First-principles data

At the PBE+D3(BJ) level, B$_2$NP (Cmm2, #35) (at p = 6 GPa) shows a cell volume per atom of 11 A^3/atom. According to SCAN, Al$_3$NPAs (P3m1, #156) has a cell volume per atom of 18 A^3/atom. At the PET-MAD-S 1.6 (machine-learned potential) level, Mo (Im-3m) (at 20 GPa) shows a cell volume per atom of 14 A^3/atom. Experiment gives Mo (Im-3m) at ambient pressure a volume of 15.57 Å³/atom (diffraction). At the MACE-MPA-0 (machine-learned potential) level, PbCdSeTe (R3m, #160) (at p = 1.5 GPa) shows a cell volume per atom of 28 A^3/atom.